Calculations on a (100)-oriented HLaS2 surface [P21/m, monoclinic] (15.6-Å-thick slab) with HSE06 yield an ionization potential (IP) of 6.27 eV. Calculations on Cd3SnTe4 [Pm-3m] with r²SCAN yield an electronic DOS in a window of about ±0.4 eV centered on the Fermi energy of 0.180 states/eV per atom, a G_VRH of 25.65 GPa, an E_Hill of 66.10 GPa, a mixing enthalpy with respect to Fm-3m SnTe and Fm-3m CdTe of -12.04 meV per atom, a Poisson's ratio from the Hill-averaged bulk and shear moduli of 0.288 and an isotropic aggregate V_P of 3.529 km s⁻¹. With rVV10, we obtain for Sn2Pt2S3Se5 [P3m1] an electronic DOS in a window of about ±0.4 eV centered on the Fermi energy of 0.176 states/eV per atom. With PBEsol, we obtain for a (100)-oriented NbTa2 surface [I4/mmm, tetragonal] (9.8-Å-thick slab) an electronic DOS in a window of about ±0.2 eV centered on the Fermi energy of 0.836 states/eV per atom. With r²SCAN+rVV10, we obtain for the (11-20) surface of RbLiRhF6 [P312] (5.3 Å film) a magnetic moment per atom of 0.11 Bohr magnetons per atom. With OFR2, we obtain for Nb4W3C3N4 [P3m1] (remark: doubtful: it includes the strain energy of another functional's geometry) an enthalpy of formation of -0.79 eV atom⁻¹. With r²SCAN, we obtain for a (100)-oriented BaO2Zn surface [Pnma, orthorhombic] (6.0-Å-thick slab) an electron affinity χ of 1.35 eV. Calculations on the (101) surface of RhPt2 [I41/amd] (7.6 Å film) with r²SCAN+SOC (remark: doubtful: it includes the strain energy of another functional's geometry) yield a surface energy γ of 2.35 J m-2. Calculations on IrCo7 [R-3m] with r²SCAN yield an electronic DOS in a window of about ±0.2 eV centered on the Fermi energy of 0.803 states/eV per atom, a DOS spin polarization near E_F of -63.37 % and a maximum atom-resolved spin moment of 2.022 Bohr magnetons. With r²SCAN+D3(BJ)-ATM+SOC, we obtain for Cd substituting for Ga in Y2Ir3GaSi4 [P-4m2] (1 in 4) a substitution energy E_sub of 0.66 eV. With r²SCAN, we obtain for Li substituting for Zn (next to 1 S and 3 Se) in Cd2Zn3SSe4 [C2] (1 in 9) a lattice parameter a of 12.92 angstrom, a unit-cell edge length b of 5.777 angstrom, a cell parameter along the c axis of 9.120 angstrom, an average distance from the dopant site to its 4 nearest neighbors of 2.481 angstrom and a ΔV_atom/V_atom of -0.009 %. With r²SCAN, we obtain for Sb substituting for Ge in Zr4RhGe [I422] (1 in 4) a lattice parameter a of 6.642 angstrom, a cell parameter along the c axis of 5.489 angstrom, an average distance from the dopant site to its 10 nearest neighbors of 2.899 angstrom and a ΔV_atom/V_atom of 1.831 %. With SevenNet-l3i5+D3(BJ) (machine-learned potential), we obtain for a neutral oxygen-site vacancy (4-fold site) in O6Sr2TiZr [C2/m, monoclinic] (30-atom cell, chemical potentials of the pure elements) a formation energy of 6.12 eV. Calculations on C2CaRu2 [I4/mmm, tetragonal] with PBEsol+DMFT yield a max. long-lived d moment (PM state) of 0.056 Bohr magnetons, an instantaneous d-shell moment (maximum over sites) of 1.496 Bohr magnetons and a quasi-particle mass in units of the bare band mass of 1.079. With MACE-MPA-0 (machine-learned potential), we obtain for Zn substituting for Ni (site 1 of 3) in Fe3Co4Ni5 [P2/m] (1 in 10) a substitution energy E_sub of 0.23 eV. With r²SCAN, we obtain for B2 RuV [Pm-3m, cubic] a V/N of 13.3 Å^3/atom. Experiment gives it a volume of 13.50 Å³/atom (diffraction). With WC, we obtain for a (110)-oriented Cl6Cs2Mn surface [Fm-3m, cubic] (7.2-Å-thick slab) a maximum atom-resolved spin moment of 2.917 Bohr magnetons. Calculations on CoNi2PtSi5 [P3m1, trigonal] with r²SCAN yield a lattice parameter a of 3.732 angstrom, a cell parameter along the c axis of 9.921 angstrom, a calculated density of 7.103 g/cm3, an average nearest-neighbor distance of 2.297 angstrom and a shortest interatomic distance d_min of 2.178 angstrom. Calculations on a (110)-oriented AsLa2Te surface [P4/mmm, tetragonal] (9.4-Å-thick slab) with vdW-DF2 (remark: doubtful) yield a workfunction of 3.25 eV. Calculations on a molybdenum dopant on a vanadium site in A15 PdV3 (with 4.17% molybdenum) with r²SCAN yield an electronic DOS in a window of about ±0.4 eV centered on the Fermi energy of 1.261 states/eV per atom. With LDA, we obtain for As2CuU [P4/nmm, tetragonal] an electronic DOS in a window of about ±0.2 eV centered on the Fermi energy of 1.794 states/eV per atom, a DOS spin polarization near E_F of 80.49 % and a maximum atom-resolved spin moment of 1.785 Bohr magnetons. With PBEsol, we obtain for Br2CaH4O2 [C2/m, monoclinic] a V/N of 18.5 Å^3/atom. With HSE06, we obtain for a magnesium dopant on an indium site in AlB2InP4 [Pmm2, orthorhombic] (1/4 substitution) (remark: doubtful: the k-points may have missed a band edge, or a crossing of bands) a calculated largest E_g near the Fermi energy of 0.623 eV. Calculations on CdS2Te3Zn4 [Cm, monoclinic] with optPBE-vdW (remark: doubtful: it includes the strain energy of another functional's geometry) yield an enthalpy of formation of -0.60 eV atom⁻¹. With r²SCAN+SOC, we obtain for TiMoPd6 [Pmm2] an electronic DOS in a window of about ±0.4 eV centered on the Fermi energy of 0.638 states/eV per atom. Calculations on a (001)-oriented film of CoCr3 (~8 Å slab cut parallel to the {110} planes of the cubic parent structure) with vdW-DF2 (remark: doubtful) yield an electronic DOS in a window of about ±0.2 eV centered on the Fermi energy of 1.263 states/eV per atom, a DOS spin polarization near E_F of 25.75 % and a maximum atom-resolved spin moment of 1.039 Bohr magnetons. With SG4, we obtain for Cd2Hg2ZnSe5 [I-4m2] a G_VRH of 15.73 GPa, an E_Hill of 42.98 GPa, an elastic constant C11 of 78.39 GPa, an elastic constant C12 of 33.33 GPa and an elastic constant C13 of 47.78 GPa. With PBEsol, we obtain for an iridium dopant on a ruthenium site in half-Heusler RuSbV [F-43m, cubic] (1/8 substitution) (remark: doubtful: the moment doesn't fit the electron count, so bands are partly filled on this k-mesh) a total spin moment per cell of 0.778 Bohr magnetons and a maximum atom-resolved spin moment of 0.133 Bohr magnetons. With LDA, we obtain for GaAl5P3Sb3 [Pmm2] (remark: doubtful: it includes the strain energy of another functional's geometry) an enthalpy of formation of -0.33 eV atom⁻¹. With r²SCAN, we obtain for a cesium dopant on a barium site (site 2 of 2) in Ba6F2NO3 [C2/m, monoclinic] (1/18 substitution) an electronic DOS in a window of about ±0.4 eV centered on the Fermi energy of 0.162 states/eV per atom. Calculations on Ga substituting for B in Ni2B [I4/mcm] (1 in 8) with r²SCAN yield a substitution energy E_sub of 1.45 eV. Calculations on NiPtSi2 [Pmn21, orthorhombic] with PBEsol+DMFT yield a max. long-lived d moment (PM state) of 0.039 Bohr magnetons, an instantaneous d-shell moment (maximum over sites) of 0.981 Bohr magnetons and a quasi-particle mass in units of the bare band mass of 1.082.